Simulation summary

FeLaS3 [R3m] | GGA-PBE | ρ_calc 4.786 g/cm^3 | mean distance to the closest neighbouring atom 2.396 angstrom | a-axis length 6.459 angstrom | cell parameter along the c axis 8.381 angstrom | mean bond length between the S site and its 2 nearest neighbours 2.342 angstrom
GaSb-I, -0.8% uniaxial strain along [001] | DFT-LDA | ρ_calc 5.742 g/cm^3 | mean distance to the closest neighbouring atom 2.620 angstrom | shortest Ga–neighbor distance in the first coordination shell 2.620 angstrom | maximum distance from Ga to its first-shell neighbors 2.620 angstrom | mean transverse strain ε_trans 0.261 % [measured: unstrained GaSb (F-43m): density = 5.6 g/cm³ (solid at its melting point)]
HgMgSe2 [P-4m2] | GGA-PBEsol | ρ_calc 5.793 g/cm^3 | mean distance to the closest neighbouring atom 2.592 angstrom | a-axis length 4.303 angstrom | cell parameter along the c axis 5.928 angstrom | mean bond length between the Mg site and its 4 nearest neighbours 2.571 angstrom
O2V [P21/c] | GGA-PBE | ρ_calc 4.915 g/cm^3 | mean distance to the closest neighbouring atom 1.930 angstrom | a-axis length 4.780 angstrom | b 4.820 angstrom | cell parameter along the c axis 4.966 angstrom | angle β between the conventional lattice vectors a and c 101.6 ° [measured: density = 4.68 g/cm³, a = 5.75, b = 4.53, c = 5.38 Å (monoclinic (M), synchrotron powder XRD, on the paper's own axes)]